Compound, Symmetry, Case, Theory, Remark, Result, expt.
MoNbAs2(10-10) surface, "P-3m1, No. 164", 8.6 Å thick, RPBE, -, D(E) averaged from about 0.2 eV below to about 0.2 eV above EF 0.761 states/eV per atom, -
GeP, -, "arsenic-on-germanium substitution (As_Ge) (site 3 of 3) in a sheet, 1-in-18 replacement", HSE06+D3(BJ), -, computed widest band gap in the vicinity of the Fermi level 1.523 eV; computed HOMO-LUMO energy gap ΔEHL 0.572 eV; total magnetic moment per cell 1 Bohr magnetons; highest spin magnetic moment among all atomic sites 0.092 Bohr magnetons, -
marcasite-type NiSb2(010) surface, -, 15.9 Å thick, r²SCAN, doubtful: it includes the strain energy of another functional's geometry, specific surface energy 0.8 J/m², -
Sb2SeTe2, "R3m, No. 160", "two-dimensional (2D) nanosheet, 2 layers thick", PBE+D4, doubtful, ionisation energy 4.8 eV, -
Cd2MgZnTe4, "I-4, No. 82", -, GLLB-SC, -, reciprocal of the direction-averaged inverse hole effective mass 0.278 m₀, -
α-Ga, -, "substitutional silicon (Si_Ga), 1-in-32 replacement", GGA-PBEsol, -, ΔE_sub 0.4 eV, -
Bi3SbTe6, Cm, "neutral Te interstitial, 30-atom cell, from the pure elements", PET-MAD-S 1.6+D3(BJ) (machine-learned potential), -, energy of formation 1.5 eV, -
hexagonal CdTe(10-10) surface, -, 12.1 Å thick, GGA-PBE, -, ionisation energy 5.3 eV, CdTe (F-43m): ionisation energy = 5.8 eV
SnSi2, P3m1, -, HSE06@PBE, -, computed band gap 0.7 eV, -
In2Ga2P3As, "Amm2, No. 38", -, HSEsol, -, computed band gap 1.4 eV, -
RuRhGa2, Fm-3m, "neutral Ru vacancy, 32-atom cell", GGA-PBEsol, -, mean radial displacement of the defect's first coordination shell (positive outward) -0.033 Å; maximum atomic displacement in the host lattice 0.033 Å, -
MnCoPdNi, Pmm2, "(110) surface, 6.4 Å film", revPBE, -, net magnetic moment μ 1.7 μB/atom, -
GeSiO4(001) surface, "P-421m, No. 113", 11.2 Å thick, HSE, -, computed lowest direct bandgap 2.765 eV, -
ilmenite-type LiNbO3, -, "zinc-on-lithium substitution (Zn_Li), 1-in-8 replacement", GGA-PBE, doubtful: it includes the strain energy of another functional's geometry, ΔE_sub 3.0 eV, -
Sn2SeTe(11-20) surface, "R-3m, No. 166", 8.6 Å thick, PBE+SOC, doubtful: it includes the strain energy of another functional's geometry, specific surface energy 0.2 J/m², -
PbSe, Cmcm, "sheet, 2 layers", GGA-PBE, -, E_vac − E_CBM 3.4 eV, PbSe (Fm-3m): electron affinity = 4.2 eV
WMoSe4, "P-6m2, No. 187", -, rev-vdW-DF2, -, computed widest band gap in the vicinity of the Fermi level 0.748 eV; computed HOMO-LUMO energy gap ΔEHL 0.748 eV, "Mo0.5W0.5Se2 (monolayer, P63/mmc): optical gap = 1.57 eV (monolayer, 300 K, photoluminescence)"
Mo2ZrTiO8, "C222, No. 21", -, GGA-PBEsol, -, net magnetic moment μ 0.3 μB/atom, -
InTe, P63/mmc, "sheet, 1 layer", LDA, -, ionisation energy 5.3 eV, -
karrooite (MgTi2O5), "Cmcm, No. 63", "(001) facet, 10.0 Å thick", rigid-ion Morse (force field), -, specific surface energy 1.4 J/m², -
wurtzite AlN(10-10) surface, "P63mc, No. 186", 10.7 Å thick, PBE+D3(BJ), -, E_vac − E_CBM 2.9 eV, AlN (P63mc): electron affinity = 1.9 eV
Ta2WMoAl12, "Pmmm, No. 47", "neutral aluminum vacancy (V_Al) (site 6 of 6), periodic cell with 32 atoms", GGA-PBEsol, -, mean radial displacement of the defect's first coordination shell (positive outward) -0.057 Å; maximum atomic displacement in the host lattice 0.145 Å, -
WSiC2(11-20) surface, "R3m, No. 160", 4.7 Å thick, GGA-PBEsol, -, electron work function 4.7 eV, -
hcp Cd, -, "substitutional tin (Sn_Cd), doped at 1 in 36, biaxially strained by +2% in the (0001) plane", r2SCAN+rVV10, doubtful: it includes the strain energy of another functional's geometry, ΔE_sub 0.5 eV, -
SnSiGe2O8, "C2, No. 5", -, r2SCAN+D3(BJ), -, me* 0.53 m₀, -
SnO2(0001) surface, "P3221, No. 154", 10.4 Å thick, SevenNet-0+D3(BJ) (machine-learned potential), -, specific surface energy 0.9 J/m², -
Pb2SeTe(11-20) surface, "R-3m, No. 166", 6.8 Å thick, GGA-PBE, -, mean nearest-neighbour distance 3.077 Å; vertical distance between the film's topmost and bottommost nuclei 4.647 Å; shortest interatomic distance 3.014 Å, -
Ta2Nb3CN4(110) surface, "I4/mmm, No. 139", 4.4 Å thick, GGA-PBEsol, -, computed band gap 0.0 eV, -
AlB2-type LuB2(11-20) surface, -, 11.3 Å thick, r²SCAN, doubtful, D(E) averaged from about 0.2 eV below to about 0.2 eV above EF 0.311 states/eV per atom, -
BaHCl, -, "(100) slab, t ≈ 9 Å, outermost Ba atoms replaced with Ca", PBE0@PBE, -, computed band gap 5.9 eV, -
HfZrO4(100) surface, "P21, No. 4", 15.3 Å thick, WC, -, ionisation energy 7.1 eV, -
chalcopyrite CuGaS2(110) surface, -, 3.8 Å thick, GGA-PBE, -, computed lowest direct bandgap 2.157 eV, bulk CuGaS2 (I-42d): band gap = 2.33 eV